Simulation summary

| Formula | Symmetry | Case | expt. | Theory | Remark | Result |
|---|---|---|---|---|---|---|
| Cu2Mn2AsSb | P4mm | -1.2% uniaxial strain along [001] | - | PBEsol | not the ground state | atomic volume 15 Å³/atom |
| NbW2VSi5 | Cm | - | - | PBEsol | - | atomic volume 14 Å³/atom |
| CuZn$_{2}$As$_{2}$O$_{8}$ | P$\bar{1}$ | - | - | PBE+U | - | magnetization M 0.1 Bohr magnetons per atom |
| hafnium tantalum niobium nitride HfTaNb$_{2}$N$_{4}$ | P3m1 | 20% unlike-species pairs, P3m1 ordering | - | PBE | - | DOS within ~0.4 eV of E$_{F}$ 0.245 states/eV per atom; total energy with respect to the P$\bar{6}$m2 configuration with 40% unlike-atom pairs -4.324 meV per atom |
| yttrium telluride YTe$_{3}$ | Cmcm | +4.5% [010]/[001] shear strain | - | PBE+D3(BJ) | - | DOS within ~0.2 eV of E$_{F}$ 0.241 states/eV per atom; E$_{strain}$ 3.485 meV per atom; τ 0.843 GPa |
| ScPb2TaO6 | Pmm2 | +2% uniaxial strain along [001] | - | HSEsol | - | computed band gap 3.6 eV |
| tantalum platinum selenide TaPt$_{3}$Se$_{8}$ | P2/m | +3.6% (100) biaxial strain, out-of-plane dimension fixed | - | PBE+D3(BJ) | - | average nearest-neighbor distance 2.560 Å; shortest Se–X distance (X in the first shell) 2.529 Å; longest Se bond length in the first coordination shell 2.642 Å |
| CdZnSi2O6 | R3 | +1.5% biaxial strain in the (0001) plane | - | r2SCAN | - | lattice constant a 4.904 Å; c 14.41 Å; ρ$_{calc}$ 5.479 g/cc; average nearest-neighbor distance 1.851 Å; shortest Si–X distance (X in the first shell) 1.766 Å; longest Si bond length in the first coordination shell 1.873 Å |
| Ga$_{3}$Al$_{2}$P$_{4}$As | Cm | [001] axis strained uniaxially by +2% | - | PBEsol | doubtful | electron band mass 0.35 m0 |
| Al2B2N3P | P3m1 | - | - | r2SCAN+rVV10 | - | DOS within ~0.2 eV of E$_{F}$ 0.211 states/eV per atom |
| tantalum manganese boride TaMnB$_{2}$ | Amm2 | - | - | PW91 | - | DOS within ~0.2 eV of E$_{F}$ 0.563 states/eV per atom; ⟨v$_{F}$⟩ 3.040 10⁵ m/s |
| indium gallium aluminum oxide In$_{2}$GaAlO$_{6}$ | P$\bar{6}$m2 | - | - | WC | - | directionally averaged hole effective mass (harmonic mean) 1.737 m0 |
| FeGeSi | Fmmm | - | - | PBEsol | - | lattice constant a 4.787 Å; b 7.994 Å; c 8.078 Å; ρ$_{calc}$ 6.728 g/cc; average nearest-neighbor distance 2.436 Å; shortest Ge–X distance (X in the first shell) 2.464 Å |
| cubic CsTlCl3 | Fm-3m | - | - | PBEsol+D3 | - | electron band mass 0.21 m0 |
| NbP | I41md | - | - | PBE | - | atomic volume 16 Å³/atom |
| iron cobalt zinc silicide FeCoZnSi | F$\bar{4}$3m | under 3 GPa | - | SCAN | - | total DOS at the Fermi energy 0.554 states/eV per atom; ⟨v$_{F}$⟩ 3.599 10⁵ m/s; electron spin polarization in an energy window around E$_{F}$ -57.76 %; max. atomic spin moment m$_{s}$ 2.712 μ_B |
| PbSiCTe | R3m | under 2 GPa | - | RPBE | - | atomic volume 27 Å³/atom |
| intermetallic NbWMo$_{2}$ | Pm | - | - | PBEsol | - | formation enthalpy -0.1 eV atom⁻¹ |
| TiO2 | P3121 | +1% biaxial strain in the (0001) plane | unstrained TiO2 (P42/mnm): volume = 10.39 Å³/atom (300 K, diffraction) | PET-OMAD-S+D3(BJ) (machine-learned potential) | - | atomic volume 17 Å³/atom |
| zirconium niobium nitride ZrNbN$_{2}$ | P$\bar{6}$ | - | - | SevenNet-l3i5 (machine-learned potential) | - | lowest optical phonon frequency at Γ (imaginary shown as negative) 136.3 cm-1 |
| BaSb$_{2}$O$_{6}$ | P$\bar{3}$1m | - | - | r2SCAN | without LO-TO splitting | highest-frequency Γ mode without LO–TO splitting 661 cm-1 |
| GeSi7 | Pm | +1.5% shear strain between [010] and [100] | - | LDA | - | E$_{strain}$ 0.682 meV per atom; τ 0.710 GPa |
| intermetallic Au$_{2}$Bi | Fd$\bar{3}$m | under 1.5 GPa | Au2Bi (maldonite, Fd-3m) at ambient pressure: density = 15.46 g/cm³; Au2Bi (Fd-3m) at ambient pressure: a = 7.958 Å | PBE | - | lattice constant a 8.044 Å; ρ$_{calc}$ 15.39 g/cc; average nearest-neighbor distance 3.008 Å; shortest Bi–X distance (X in the first shell) 3.335 Å; longest Bi bond length in the first coordination shell 3.483 Å; volumetric strain -1.408 % |
| Nd$_{2}$O$_{2}$Te | P$\bar{3}$m1 | - | - | MACE-MPA-0 (machine-learned potential) | - | compression modulus 78 GPa |